First-principles data

crystal; symmetry; case; measured; method; remark; mean atomic volume [Å3/atom]
PbGe₃O₈; R3̄, #148; -; -; r2SCAN meta-GGA; -; 9.6
Hf2GeS4Se2; Cm; -0.5% uniaxial strain along [010]; -; r2SCAN+D3(BJ); -; 23.2
lead hafnium oxide; R3m, #160; -2.25% biaxial strain in the (0001) plane; unstrained PbHfO3 (Pbam): volume = 13.97 Å³/atom (diffraction); DFT-LDA; -; 13.4
Ge₃Ga₃Sb₃SeS₂; P31m, #157; -; -; r2SCAN+D3(BJ); -; 26.3
yuanjiangite (AuSn); -; -; volume = 22.35 Å³/atom (diffraction); PET-MAD-S 1.6 (machine-learned potential); -; 23.0
zinc silicon nitride; R3̄m, #166; -; -; DFT (PBEsol); -; 8.6
AlPtCu₄; F4̄3m, #216; -; -; MS1; -; 12.4
Cu₃TaS₃Te; R3m, #160; -; -; r2SCAN meta-GGA; -; 22.0
Sc₂AlN₃; I4/mmm, #139; -; -; HSE06 hybrid DFT; -; 10.5
ScZnGaIn; Pmmm, #47; -; -; DFT (PBEsol); -; 18.0
NbPt; Amm2; +1% uniaxial strain along [001]; -; SCAN+rVV10; -; 16.2
Pd₂PtAl; P4/mmm, #123; -; -; HSE06 hybrid DFT; -; 14.4
Al₄Se₃Po₂; C2/m, #12; -; -; r2SCAN+SOC; -; 24.0
AgAlSTe; I2₁2₁2₁, #24; -; -; r2SCAN meta-GGA; -; 25.6
Cr₃N₂; R3̄m, #166; -2.4% uniaxial strain along [1-100]; -; SCAN+rVV10; -; 8.6
RbLaSe2; R-3m; -; volume = 33.60 Å³/atom (153 K, diffraction); DFT (PBEsol); -; 33.0
In₂Ga₅As₇; I4̄m2, #119; -; -; r2SCAN meta-GGA; -; 24.3
In₂Ga₄PAs₅; Pmm2, #25; -1.2% uniaxial strain along [001]; -; r2SCAN meta-GGA; -; 24.0
AlBN₂; P4̄m2, #115; at 10 GPa; -; PET-OMat-S (machine-learned potential); -; 7.9
chalcopyrite GaP₀.₅As₀.₅; -; -; -; DFT (PBEsol); -; 21.3
LiAlTe2; P-3m1; -; -; r2SCAN meta-GGA; -; 24.3
aluminum orthoniobate; I4̄m2, #119; -1% biaxial strain in the (001) plane; -; r2SCAN meta-GGA; -; 11.3
MgScNO; Pmma, #51; -; -; DFT (PBEsol); -; 12.2
TaCu₅; Cmmm, #65; -; -; DFT (PBEsol); -; 12.6
MoWGe4; Cmmm; -; -; LAK; -; 15.4
Cs₂AuCl; Cmcm, #63; +1.2% biaxial strain in the (001) plane; -; BEEF-vdW; doubtful: it relaxed to a cell whose proportions differ from the given one's by over 8%; 47.9
RhAlF6; R-3; -; -; HSE06 hybrid DFT; -; 11.6
Ca₂AuZn₆; P3̄m1, #164; -; -; optB88-vdW; -; 18.6
HfZr2Se3Te3; P3m1; -; -; rev-vdW-DF2; -; 27.9
Ti2Ru6B; Fm-3m; -; -; SevenNet-0 (machine-learned potential); -; 13.8
TaTiNi2Ge4; P4mm; at 10 GPa; -; HSE06 hybrid DFT; -; 13.8
ordered InSe₂.₅S₀.₅; P1, #1; -; -; rVV10; -; 28.8